{"formula": "bismuth oxyselenide (Bi₂O₂Se)", "sg": "I4/mmm, No. 139", "case": "(101) surface plane, 3.7 Å film", "xc": "revPBE+D3(BJ)", "valence band maximum below the vacuum level [eV]": 4.68, "observed": "Bi2O2Se (I4/mmm): ionisation energy 5.1 eV (n-type, valence band level)"}
{"formula": "InGaPAs", "sg": "Pm", "case": "(010) surface, 14.2 Å film", "xc": "DFT (PBE)", "valence band maximum below the vacuum level [eV]": 4.95}
{"formula": "silica (SiO₂)", "case": "film, in (100) orientation,, about 8 Å thick, with S for the outermost O", "xc": "HSEsol", "valence band maximum below the vacuum level [eV]": 5.00}
{"formula": "boron nitride (BN)", "sg": "P6̄m2, No. 187", "case": "two-dimensional structure, 3 layers", "xc": "DFT-LDA", "valence band maximum below the vacuum level [eV]": 6.12}
{"formula": "ordered Ga₀.₂Al₀.₈P", "sg": "I4̄, No. 82", "case": "(100) surface plane, 8.7 Å film", "xc": "PBEsol+D3(BJ)", "valence band maximum below the vacuum level [eV]": 5.59}
{"formula": "PdPtTe₂S₂", "case": "two-dimensional structure", "xc": "r2SCAN meta-GGA", "valence band maximum below the vacuum level [eV]": 5.15}
{"formula": "zinc-blende boron phosphide", "case": "(110) surface plane, 9.6 Å film", "xc": "WC", "valence band maximum below the vacuum level [eV]": 5.57}
{"formula": "indium phosphide (InP)", "case": "(110) surface plane, 4.2 Å film", "xc": "DFT (PBE)", "valence band maximum below the vacuum level [eV]": 5.40, "observed": "ionisation energy 5.85 eV ((110) face, photoemission)"}
{"formula": "PtS2", "case": "sheet", "xc": "HSE06 hybrid DFT", "valence band maximum below the vacuum level [eV]": 7.02}
{"formula": "YScInN₃", "sg": "Imm2, No. 44", "case": "(010) surface plane, 9.4 Å film", "xc": "r²SCAN+rVV10", "valence band maximum below the vacuum level [eV]": 4.02}
{"formula": "CsCl-type cesium auride", "case": "(110) surface plane, 12.4 Å film", "xc": "DFT (PBEsol)", "valence band maximum below the vacuum level [eV]": 3.84, "observed": "CsAu (Pm-3m): ionisation energy 4 eV (photoemission threshold)"}
{"formula": "rutile ZnF2", "sg": "P42/mnm", "case": "(110) surface, 13.3 Å film", "xc": "WC", "valence band maximum below the vacuum level [eV]": 8.43}